H1 Lu2 O6 Ta1 (space group Pc, #7) by DFT-HSE06 -> calculated minimum direct energy gap 5.78 eV, mass density 9.09 g/cm3, formation energy ΔE_cp relative to the most competing phases 45 meV atom⁻¹
Fe1 Na2 O3 (space group C2/c, #15) by r2SCAN+U -> calculated minimum direct energy gap 1.09 eV
Ba2 O3 Te1 (space group Imm2, #44) by DFT-HSE06 -> calculated minimum direct energy gap 1.35 eV
Mo1 Ne2 S2 (space group P-3m1, #164) by DFT-HSE06 -> calculated minimum direct energy gap 2.12 eV
Ca1 F7 Hf1 Tl1 (space group Cmcm, #63) by DFT-HSE06 -> calculated minimum direct energy gap 6.77 eV
spinel dilithium molybdate by DFT-HSE06 -> calculated minimum direct energy gap 5.49 eV
NaAl(AsO4)F (space group C2/c) by DFT-HSE06 -> calculated minimum direct energy gap 6.01 eV
sulvanite-type copper tantalum selenide (space group P-43m, #215) by DFT-HSE06 -> calculated minimum direct energy gap 3.02 eV
Cl5 In1 Pb2 (space group Amm2, #38) by HSEsol -> calculated minimum direct energy gap 2.83 eV, mass density 5.01 g/cm3, formation energy ΔE_cp relative to the most competing phases 75 meV atom⁻¹
Al1 Fe1 O4 Sr1 (space group C2/m, #12) by r2SCAN+U+rVV10 -> calculated minimum direct energy gap 2.40 eV
Cl5 Na1 Ti1 (space group P1, #1) by r2SCAN+U -> calculated minimum direct energy gap 2.65 eV
TlSiTe2 (space group Pbam) by DFT-HSE06 -> calculated minimum direct energy gap 0.96 eV
H2 Se4 Ta1 V1 (space group Pm, #6) by DFT-HSE06 -> calculated minimum direct energy gap 2.14 eV
F6 Pd1 Rb2 Zn1 (space group I4/m, #87) by r2SCAN+rVV10 -> calculated minimum direct energy gap 1.65 eV
indium(III) arsenide (InAs) by DFT-HSE06 -> calculated minimum direct energy gap 0.43 eV; vs lab value: band gap = 0.42 eV (zinc blende)
Br2 I2 Nb1 (space group Immm, #71) by DFT-HSE06 -> calculated minimum direct energy gap 1.76 eV